T′-La2PdO4: calculated and measured properties

Lattice constant a. Calculations give 3.999 Å with GGA-PBE, 4.065 Å with r²SCAN and 4.041 Å with GGA-PBEsol. Experiment gives 4.055 Å (diffraction).

Lattice constant c. Calculations give 12.56 Å with r²SCAN, 12.46 Å with GGA-PBEsol and 13.12 Å with GGA-PBE. In the lab it is 12.62 Å (powder).

Density. Calculations give 7.03 g/cm³ with GGA-PBE, 7.16 g/cm³ with r²SCAN, 7.22 g/cm³ with HSE06, 7.24 g/cm³ with r2SCAN+rVV10 and 7.321 g/cm³ with GGA-PBEsol. Measurements give 7.177 g/cm³ (powder, X-ray).